First-principles data

CsRbZn2Sb2 in P-3m1 by SCAN+rVV10 -> electron band mass 0.04 mₑ
TiGeO4 in P21, superlattice period 4 + 4 by SG4 -> electron band mass 2.68 mₑ
MgAsP in C222, superlattice period 2 + 2 by GGA-PBEsol -> electron band mass 0.16 mₑ
InGaP2 in P-421m, superlattice period 2 + 2 by mBJ -> electron band mass 0.37 mₑ [expt.: InGaP2 (alloy, F-43m): electron mass 0.092 m_e (film, optically detected cyclotron resonance)]
BiSbTe2Se2 in C2/m, superlattice period 2 + 2 by GGA-PBEsol -> electron band mass 0.20 mₑ
InAl2GaAs2Sb2 in P1 by EV93 -> electron band mass 0.08 mₑ
Ag2ScAlO4 in P2/m, superlattice period 1 + 1 by AK13 -> electron band mass 0.60 mₑ
GdLuO3 in P3m1, 1 + 1 superlattice by r2SCAN+SOC -> electron band mass 2.63 mₑ